DFT results

| crystal | space group | system | theory | remark | result | experimental value |
|---|---|---|---|---|---|---|
| titanium aluminum carbide 312 (Ti3AlC2) | P63/mmc | - | r2SCAN meta-GGA | - | DOS near E_F (about ±0.4 eV) 0.300 states/eV per atom | - |
| MgCdGeSiO6 | R3 | -3% biaxial strain in the (0001) plane | r2SCAN meta-GGA | - | E_strain 29.60 meV per atom; average in-plane stress (σ_xx + σ_yy)/2 (tensile > 0) -15.85 GPa | - |
| Li3CrB2O6 | P21/c | - | PBE+U | - | max. atomic spin moment m_s 2.940 μ_B | - |
| Li2TaNbO6 | C2 | +1% biaxial strain in the (100) plane | SevenNet-l3i5 (machine-learned potential) | - | volume per atom 13 Å³ per atom | - |
| PrSbTe | P4/nmm | - | WC | - | spin polarisation near the Fermi level 95.14 %; max. atomic spin moment m_s 2.006 μ_B | - |
| Hf3Zr2C5 | R-3m | +2% uniaxial strain along [0001] | DFT (PBE) | - | DOS near E_F (about ±0.2 eV) 0.147 states/eV per atom; E_strain 6.565 meV per atom; uniaxial stress σ (positive in tension) 8.382 GPa | - |
| cesium thallium trichloride (CsTlCl3) | Fm-3m | -1% biaxial strain in the (001) plane | DFT (PBE) | - | conduction-band effective mass 0.29 m0 | - |
| Pb4SSe2Te | Pm | - | rev-vdW-DF2 | - | ΔH_f -0.5 eV/atom | - |
| h-boron nitride | P63/mmc | -2% uniaxial strain along [11-20] | r2SCAN meta-GGA | doubtful | reciprocal of the direction-averaged inverse hole effective mass 0.987 m0 | - |
| AlGaN2 | P3m1 | - | SevenNet-l3i5 (machine-learned potential) | - | Voigt–Reuss–Hill shear modulus 103.3 GPa; Hill Young's modulus E_H 260.5 GPa; c11 333.0 GPa; c12 128.0 GPa; c13 90.14 GPa; c33 351.1 GPa | - |
| HfMo2N3 | C2/m | +0.8% biaxial strain in the (010) plane | DFT (PBEsol) | - | longest center-to-vertex distance in the Mo coordination polyhedron 2.241 Å; lattice strain perpendicular to the (010) planes -0.602 % | - |
| InGaS2 | Pmn21 | - | DFT (PBEsol) | - | volume per atom 21 Å³ per atom | - |
| HfNiGe2 | Pmmn | - | DFT (PBE) | - | calculated density 9.956 g/cm³; mean NN distance 2.526 Å; lattice parameter along the a axis 4.043 Å; lattice constant b 5.915 Å; lattice parameter c 5.335 Å; ⟨d_NN⟩ (Ni site, 12-fold coordination) 2.867 Å | - |
| hafnium germanate (HfGeO4) | Cmmm | - | DFT (PBEsol) | - | volume per atom 11 Å³ per atom | HfGeO4 (I41/a): volume = 10.34 Å³/atom (diffraction) |
| FeNi3B4 | Pm | - | DFT (PBE) | - | net magnetization 0.1 μB per atom | - |
| InGaAlN3 | Imm2 | - | r2SCAN+D3(BJ) | - | reciprocal of the direction-averaged inverse hole effective mass 0.422 m0 | - |
| Li2AuGa | F-43m | at 5 GPa | PET-OMAD-S (machine-learned potential) | - | volume per atom 14 Å³ per atom | Li2AuGa (F-43m) at ambient pressure: volume = 14.81 Å³/atom (diffraction) |
| SiNb2N3 | P-3m1 | - | DFT (PBEsol) | doubtful: the k-mesh, or the interpolation on it, may be too coarse | DOS near E_F (about ±0.2 eV) 0.416 states/eV per atom | - |
| Ba4SrZr5O15 | Cmmm | - | MACE-MPA-0 (machine-learned potential) | - | lowest optical-branch frequency at the BZ center (negative for an imaginary mode) -71.07 cm⁻¹ | - |
| lanarkite (Pb2SO5) | - | -2% uniaxial strain along [010] | MACE-MPA-0 (machine-learned potential) | - | volume per atom 17 Å³ per atom | unstrained Pb2SO5 (C2/m): volume = 15.39 Å³/atom (diffraction) |
| NaLaMn2O6 | P4/mmm | -0.8% uniaxial strain along [110] | DFT (PBEsol) | not the ground state | calculated bandgap 0.0 eV | - |
| NaYAsBr | R3m | +2% biaxial strain in the (0001) plane, other dimensions held | DFT-LDA | - | mean NN distance 2.869 Å; minimum first-shell coordination distance d_min of Y 2.746 Å; longest center-to-vertex distance in the Y coordination polyhedron 3.072 Å | - |
| bismuth oxysulfide (Bi2O2S) | I4/mmm | - | SevenNet-0 (machine-learned potential) | - | ΔH_f -1.0 eV/atom | - |
| Sn2Ge5Si5 | P3m1 | +1% uniaxial strain along [11-20] | MACE-MPA-0 (machine-learned potential) | - | E_strain 0.638 meV per atom; uniaxial stress σ (positive in tension) 0.852 GPa | - |
| Ti2CO | R-3m | +1% biaxial strain in the (11-20) plane | DFT (PBEsol) | - | volume per atom 10 Å³ per atom | - |
| GeSi5N8 | Pm | -1% biaxial strain in the (010) plane | HSE06+D3(BJ) | - | calculated direct band gap 5.801 eV | - |
| zinc-blende GaP | F-43m | -2% biaxial strain in the (110) plane | PW91 | - | reciprocal of the direction-averaged inverse hole effective mass 0.205 m0; E_strain 9.544 meV per atom; average in-plane stress (σ_xx + σ_yy)/2 (tensile > 0) -3.600 GPa | unstrained GaP (F-43m): hole mass = 0.5 m_e (298 K) |
| V2InO4 | I41/amd | - | PBE+U | - | lattice parameter along the a axis 6.148 Å; lattice parameter c 9.108 Å | - |
| antifluorite sodium selenide | - | - | MS2 | - | volume per atom 26 Å³ per atom | volume = 26.31 Å³/atom (diffraction) |
| Ru2NiAg | R-3m | on the lattice of Ru2NiCu | DFT (PBE) | - | DOS near E_F (about ±0.2 eV) 1.170 states/eV per atom; mean magnitude of the group velocity on the Fermi surface 3.409 10⁵ m/s | - |
| InGaScAlO6 | Cm | +1.2% biaxial strain in the (001) plane | DFT (PBEsol) | - | conduction-band effective mass 0.33 m0 | - |
| lithium calcium aluminum fluoride (LiCaAlF6) | P312 | - | PET-MAD-S 1.6 (machine-learned potential) | without LO-TO splitting | highest Γ-point phonon frequency 577 cm⁻¹ | - |